Calculated properties

crystal  space group  system  functional  remark  result  expt.
Al2GaY2N5  R3m, #160  -  LDA  -  hole mass (harmonic mean over directions) 1.851 m_e  -
VTiO4  I-4m2, #119  -  PW91  -  net magnetic moment 0.17 μB per atom  -
zinc-blende gallium antimonide  -  biaxial ε∥ = -4.5%, (111) plane  RPBE  -  lowest optical phonon at the zone centre (negative if imaginary) 217.4 cm⁻¹  -
Heusler Rh2MnGe  Fm-3m, #225  -  PBEsol  -  density of states within about 0.2 eV of the Fermi level 0.519 states/eV per atom; mean Fermi velocity 3.781 10⁵ m/s; spin polarisation near the Fermi level 13.40 %; largest spin moment on one atom 3.619 μB  -
SbAsP2Cl2  P-6m2, #187  -  PBE+D3(BJ)  -  formation energy 0.12 eV per atom  -
ZnAl2Se4  Fmm2  -  PET-OMAD-S (machine-learned potential)  -  energy relative to the I-4 order 6.098 meV/atom  -
Al2Te3  R3  -  HSE03  -  calculated smallest direct gap 1.246 eV  Al2Te3 (wurtzite, P63mc): optical gap = 2.2 eV (300 K)
ScGa3O6  Cm  -  PBE  doubtful: it includes the strain energy of another functional's geometry  formation energy -2.19 eV per atom  -
MgSiS3  -  2D sheet  rev-vdW-DF2  -  density of states within about 0.2 eV of the Fermi level 0.335 states/eV per atom  -
fcc elemental silver  -  external pressure of 4 GPa  TPSS  -  calculated band gap 0.00 eV  Ag (Fm-3m) at ambient pressure: band gap = 0 eV (a metal, no gap)
nickel monoxide (NiO)  R-3m, #166  uniaxially strained by +2.4% along [0001], zero transverse strain  revPBE  -  calculated band gap 0.99 eV  unstrained NiO (R-3m): band gap = 4.0 eV (powder, O K-edge x-ray emission and absorption)
In2Cu3Ni3  R-3m, #166  -  PET-OMat-S (machine-learned potential)  -  elastic constant C11 202.7 GPa; elastic constant C12 109.5 GPa; elastic constant C13 93.01 GPa; elastic constant C33 207.4 GPa; elastic constant C44 22.81 GPa  -
AgCuAu2Na12O8  Amm2, #38  biaxial ε∥ = -1%, (001) plane  HSEsol  -  calculated smallest direct gap 2.959 eV  -
NiPdCoFe  Pmmm, #47  -  EAM (force field)  -  shear modulus (Hill average) 52.62 GPa; Young's modulus (Hill average) 141.8 GPa  -
AlGaO3  R32, #155  (0001)-plane biaxial strain: +1.5%, cell clamped out of plane  PBEsol  -  lowest optical phonon at the zone centre (negative if imaginary) 178.8 cm⁻¹; mean electronic relative permittivity 3.858; long-wavelength refractive index (mean over directions) 1.964; birefringence (extraordinary less ordinary index) -0.036  -
Sc2Ge2Te5  P-3m1, #164  -  LAK  -  calculated band gap 0.58 eV  -